Calculated properties

Calculations on Mg<sub>3</sub>MoN<sub>4</sub> (P-1, #2) with r2SCAN meta-GGA yield a volume of 10.3 Å³/atom.

With r2SCAN meta-GGA, we obtain for Ac<sub>2</sub>MgTiO<sub>6</sub> (R-3, #148) a net magnetic moment of 0.00 μB/atom.

Calculations on the (110) surface of Mn4Rh2IrPt (I4/mmm) with r2SCAN meta-GGA yield a surface energy of 2.28 J/m2.

With HSE06 hybrid DFT, we obtain for NaFeB<sub>2</sub>O<sub>6</sub> (C2/c, #15) a theoretical band gap of 1.59 eV.

Calculations on the Mo<sub>2</sub>CrB<sub>2</sub> (111) surface (P4/mbm, #127) (without spin polarization) with GGA-PBEsol yield a work function of 4.86 eV.

Calculations on Y<sub>4</sub>TiSb<sub>5</sub> (I4/m, #87) with r2SCAN+rVV10 yield a largest atomic moment of 0.84 μB, a magnetisation of 0.00 T, a size of the spin polarisation at Fermi level of 0.00 % and a lead of parallel spins over the best other order of -18 meV per magnetic atom.

With r2SCAN meta-GGA, we obtain for Ba<sub>2</sub>ReO<sub>3</sub>N (Immm, #71) a bulk modulus of 136 GPa.

With GGA-PBEsol, we obtain for the Co<sub>2</sub>Rh (101) surface (Pnma, #62) a surface energy of 2.53 J/m2.

Experimentally, NbSn2 (Fddd) has a volume of 22.19 Å³/atom (diffraction). Calculations on NbSn2 (P6222) (no spin) with r2SCAN meta-GGA yield a volume of 22.5 Å³/atom.

Calculations on LaSb<sub>2</sub> (C2/m, #12) (without spin polarization) with r2SCAN+rVV10 yield a volume of 29.9 Å³/atom.

With r2SCAN meta-GGA, we obtain for Sr<sub>2</sub>Al<sub>2</sub>HfO<sub>7</sub> (P-42<sub>1</sub>m, #113) a density of 4.83 g/cm³, an energy above competing phases of 105 meV/atom and a cohesive energy of 6.44 eV/atom.

Calculations on NiV2O4 (Imma) with r2SCAN+U yield a bulk modulus of 171 GPa.

With r2SCAN meta-GGA, we obtain for YCu<sub>4</sub>Au (F-43m, #216) a volume of 14.7 Å³/atom.

With HSE06 hybrid DFT, we obtain for Cs2CeF6 (Cmcm) a theoretical least direct gap of 4.59 eV.

Calculations on Cu2RuO4 (P-1) with r2SCAN meta-GGA yield a volume of 10.6 Å³/atom.

With r2SCAN+rVV10, we obtain for GdBrCl (R3m) a gain of a spin spiral over the lowest collinear order of 0.0 meV per magnetic atom, a twist of the spin spiral of 0 ° per nm and an angle from collinear of the spiral's nearest spins that turn of 0.00 °.

Calculations on SrMg<sub>3</sub>In (P6<sub>3</sub>/mmc, #194) with r2SCAN meta-GGA yield a theoretical band gap of 0.00 eV.

Calculations on Ho<sub>4</sub>TcGe (P4/nmm, #129) with the learned potential PET-OMat, at its own relaxed structure and not DFT's yield a volume in a learned potential, at its own relaxed structure of 24.87 Å³ per atom, a formation energy in a learned potential, at its own relaxed structures of -0.259 eV per atom and an energy above rivals in a learned potential, at its own relaxed structures of 160 meV per atom.

With r2SCAN+U, we obtain for Li<sub>2</sub>Mn<sub>4</sub>FeAlO<sub>8</sub> (Cc, #9) a volume of 12.0 Å³/atom.

Calculations on Mo2Be17 (R-3m) with the RPA on the volume (on r2SCAN's orbitals) yield a volume by the RPA of 8.51 Å³ per atom.

With r2SCAN meta-GGA, we obtain for Co<sub>2</sub>Sn<sub>2</sub>Ge (P-3m1, #164) a formation energy of 0.16 eV/atom.

Calculations on Na<sub>3</sub>PbSe (R-3m, #166) with HSE06 with spin-orbit coupling yield an excess of the least direct gap over the band gap by HSE06 with spin-orbit coupling of 0.00 eV, a narrowing of HSE06's band gap by spin-orbit coupling of -0.47 eV and a band gap by HSE06 without spin-orbit coupling of 0.00 eV.

With r2SCAN meta-GGA, we obtain for Zn5N3 (P-3m1) a density of 5.82 g/cm³ and an energy above competing phases of 22 meV/atom.

Calculations on BaPd<sub>2</sub>Si<sub>2</sub> (C2/c, #15) (without spin polarization) with r2SCAN meta-GGA yield a shear modulus of 34.5 GPa and a Young's modulus of 92.2 GPa.